monoclinic ZnAu2Ag2 (C2/c) was studied in r²SCAN, where its formation energy from the elements equals -0.1 eV/atom.
Within r²SCAN, n = 2 Ruddlesden–Popper phase Al2Pr2SrO7 is found to have a volume of 12 Å3/atom.
Within r2SCAN+rVV10 shifted to the HSE06 gap, monoclinic NaK2BAs2 (C2/m) is found to have a calculated absorption edge offset above Eg of 0.48 eV, an absorption threshold for vertical transitions at α = 10 μm⁻¹ of 2.78 eV, an optical absorption coefficient for vertical transitions at a wavelength of 589 nm of 0.00 per μm and a η_max of an ideal 0.5 μm thick solar cell (direct transitions only) of 10.7 %.
hexagonal InRhU (P-62m) was studied in r²SCAN, where its total magnetic moment per atom equals 0.0 μ_B/atom.
orthorhombic AuSrBaGeSi2 (Fmmm) was studied in r²SCAN, where its real part of the dielectric function at 633 nm equals 9.0 and its imaginary permittivity ε″ at 633 nm equals 15.
Within r2SCAN+rVV10, monoclinic Ga2TeSeS (Cc) is found to have an abs(CQ) for S of 18.8 MHz and a maximum sulfur nuclear quadrupole resonance (NQR) frequency of 9.40 MHz.
Within r2SCAN+rVV10, orthorhombic Sn4CaSe5 (Immm) is found to have an elastic modulus c11 of 91.4 GPa, an elastic modulus c12 of 8.0 GPa, an elastic modulus c13 of 54.5 GPa, an elastic modulus c22 of 141 GPa, an elastic modulus c23 of 12.9 GPa and an elastic modulus c33 of 96.1 GPa.
monoclinic Fe3(SO4)4·2H2O (P2_1/c) was studied in r2SCAN+U, where its volume equals 11 Å3/atom. As measured, Fe3(SO4)4·2H2O (P21/c) has a volume of 10.63 Å³/atom (diffraction).